First-principles data

GGA-PBEsol predicts that NiAu3 [P4/mmm] (remark: without LO-TO splitting) has a highest zone-center phonon of 218 cm-1.

LAK gives Cu6Si2N [Fm-3m] (remark: doubtful: it includes the strain energy of another functional's geometry) a formation energy of 0.33 eV/atom.

r²SCAN gives Sr4N2Se [Cmcm] a computed smallest direct gap of 1.009 eV.

GGA-PBEsol predicts that Ca4Au4BiSb3 [P-43m] (lattice fixed to that of Sr4Au4BiSb3) has a lowest optical phonon at the zone centre (negative if imaginary) of 41.70 cm⁻¹.

HSE predicts that Sr2CdO3 [I4/mmm] has a computed smallest direct gap of 3.289 eV.

r²SCAN predicts that ScGaIn2S6 [Pm] has a hole mass (harmonic mean over directions) of 0.861 m_e, a shear modulus (Hill average) of 17.21 GPa, a Young's modulus (Hill average) of 44.52 GPa, a Poisson's ratio (Hill average) of 0.293 and a longitudinal speed of sound in a polycrystal of 4.029 km/s.

LDA predicts that SrPdAl3 [I4mm] (+3.38% shear strain between [001] and [110]) has a density of states within about 0.2 eV of the Fermi level of 0.456 states/eV per atom, an energy relative to the unstrained cell of 2.909 meV/atom and a shear stress of 1.416 GPa.

Experiment gives BaSnO3 (cubic perovskite, Pm-3m) a band gap of 3.0 eV (indirect, approximate). MS-PBEl predicts that BaSnO3 [R-3c] has a computed band gap of 0.96 eV.

r²SCAN predicts that Sc3InN4 [P4/mmm] has a lattice constant a of 3.213 Å, a lattice constant c of 9.138 Å, a density of 5.380 g/cm³, a mean distance to the nearest neighbour of 2.244 Å, a shortest distance from Sc to its first shell of neighbours of 2.216 Å and a longest distance from Sc to its first shell of neighbours of 2.315 Å.

DD-RSH-CAM predicts that SrAsH [P21/m] (under biaxial strain of +0.8% in the (010) plane) has a computed smallest direct gap of 1.652 eV.

r²SCAN gives Ba3In2O6 [I4/mmm] (under biaxial strain of +2% in the (110) plane) a static dielectric constant of 25.8.

r²SCAN gives CdHgS2 [I-42d] a formation energy of -0.52 eV/atom.

LAK predicts that Hf3Fe2Ni [P4/mmm] has a computed band gap of 0.00 eV.

r²SCAN gives MoIr [Cmmm] (remark: without LO-TO splitting) a highest zone-center phonon of 223 cm-1.

mBJ gives AlBP2 [Pmn21] (uniaxially strained by +0.8% along [001]) a computed band gap of 1.33 eV.

PET-OMat-S (machine-learned potential) predicts that Hf4Nb4MgIn [Cmmm] has a shear modulus (Hill average) of 42.21 GPa, a Young's modulus (Hill average) of 111.4 GPa, a Poisson's ratio (Hill average) of 0.319, a longitudinal speed of sound in a polycrystal of 4.001 km/s, a transverse speed of sound in a polycrystal of 2.061 km/s and an elastic Debye temperature of 251.2 K.

r²SCAN gives ZrAgGa2 [P4/mmm] (under biaxial strain of +3% in the (001) plane) a density of states within about 0.2 eV of the Fermi level of 0.339 states/eV per atom, a mean Fermi velocity of 6.865 10⁵ m/s and a mean in-plane stress, positive in tension of 4.468 GPa.

HSE12 predicts that Sr2PdZnN [P4/mmm] has a density of states within about 0.2 eV of the Fermi level of 0.319 states/eV per atom.

HSE predicts that HfNb2Ni6Ga3 [Immm] has a volume of 13.3 Å³/atom.

PET-MAD-S 1.6 (machine-learned potential) predicts that Ra2YMoO6 [Fm-3m] (under biaxial strain of -1.5% in the (001) plane) has a lowest optical phonon at the zone centre (negative if imaginary) of 34.71 cm⁻¹.

HSE predicts that SiGe9 [I-4m2] has a computed band gap of 0.89 eV.

r²SCAN predicts that Lu4PAsBi2 [P2/m] has a density of 9.952 g/cm³, a mean distance to the nearest neighbour of 2.884 Å, a lattice constant a of 7.149 Å, a lattice constant b of 4.130 Å, a lattice constant c of 7.315 Å and a β of the conventional cell of 109.0 °.

GGA-PBEsol gives SrIrGe2 [R-3m] (lattice fixed to that of SrNiGe2) a resistivity times mean free path, ρλ (in the basal plane) of 11.83 10⁻¹⁶ Ω m² and a resistivity times mean free path, ρλ (along c) of 59.27 10⁻¹⁶ Ω m².

r2SCAN-L gives Zr2SiGeO8 [I-4m2] a computed smallest direct gap of 4.973 eV.

r²SCAN gives In4AsSb3 [P-4m2] (remark: without LO-TO splitting) a highest zone-center phonon of 197 cm-1.

OFR2 predicts that HfZrNb2Ge2 [I4mm] (remark: doubtful: it includes the strain energy of another functional's geometry) has a formation energy of -0.70 eV/atom.

HSE gives KSnClI2 [P21/m] a computed smallest direct gap of 2.964 eV.

HSE gives HfSi3C4 [R3m] a computed smallest direct gap of 2.162 eV and a hole mass (harmonic mean over directions) of 0.627 m_e.

GGA-PBEsol predicts that CaScNi2As2 [P-3m1] (lattice fixed to that of CaYNi2As2) (remark: doubtful) has a resistivity from phonons at 300 K (along c) of 438.7 μΩ cm.

LDA predicts that BaSrSe2O6 [R-3] (uniaxially strained by +0.5% along [1-100]) has a computed band gap of 4.17 eV.

Experimentally, unstrained LaTaO4 (P21/c) has a highest zone-centre phonon of 832 cm⁻¹ (polycrystal, 97.5% dense, infrared reflectivity fit). PET-OMat-S (machine-learned potential) gives LaTaO4 [I41/a] (under biaxial strain of +3.6% in the (001) plane, other dimensions fixed) (remark: without LO-TO splitting) a highest zone-center phonon of 776 cm-1.

GGA-PBEsol gives MgZnO2 [P4/mmm] (uniaxially strained by +3% along [110]) an energy relative to the unstrained cell of 4.577 meV/atom and a uniaxial stress, positive in tension of 5.045 GPa.